Task: estimate the DFT-HSE06 result for CaMg3Se4 (space group Cm) (at 1 GPa).
Answer: computed band gap E_g 2.68 eV

Task: estimate the DFT-PBEsol result for MgZnTe₂ (space group No. 162).
Answer: electronic density of states near the Fermi level (within about 0.4 eV) 0.249 states/eV per atom

Q: What does DFT-PBEsol give for CaPt3Cu2 (space group P6/mmm) (remark: doubtful)?
A: The electronic density of states near the Fermi level (within about 0.2 eV) is 0.566 states/eV per atom.

Task: estimate the DFT-r2SCAN result for Fr₂AgGaF₆ (space group No. 225) (remark: without LO-TO splitting).
Answer: highest optical phonon frequency at Γ 500 1/cm

Q: What does HISS give for chalcopyrite cadmium tin diarsenide (ε = +3% along [110], all other strain components zero)?
A: The computed band gap E_g is 0.48 eV.
Experimentally, unstrained CdSnAs2 (I-42d) has a band gap of 0.26 eV.

Task: estimate the DFT-HSE06 result for 4H-ZnS (space group P63mc) (+1.2% biaxial strain in the (0001) plane).
Answer: computed band gap E_g 3.41 eV
When unstrained ZnS (4H, P63mc) is measured, the band gap is 3.85 eV.

Q: What does DFT-r2SCAN give for BaMgCu2P2 (space group P-3m1) (+1% biaxial strain in the (11-20) plane)?
A: The volume is 19.0 Å^3/atom.

Task: estimate the optB86b-vdW result for Ta₆RuCo (space group No. 200).
Answer: volume 16.5 Å^3/atom

Q: What does mBEEF give for Cd₃ZnSe₄ (space group No. 160)?
A: The heat of formation is -0.68 eV per atom.

Task: estimate the DFT-HSE06 result for germanium carbide (GeC) (space group No. 160).
Answer: computed band gap E_g 2.67 eV

Q: What does DFT-HSE06 give for wurtzite indium monoantimonide (-3% equibiaxial strain in (0001))?
A: The computed band gap E_g is 0.40 eV.
As measured, unstrained InSb (zincblende, F-43m) has a band gap of 0.18 eV (298 K).

Task: estimate the SOGGA11 result for Pb3MgSe4 (space group R-3m) (remark: doubtful: the gap is so narrow that the bands may be crossed or inverted).
Answer: computed minimum direct band gap 0.242 eV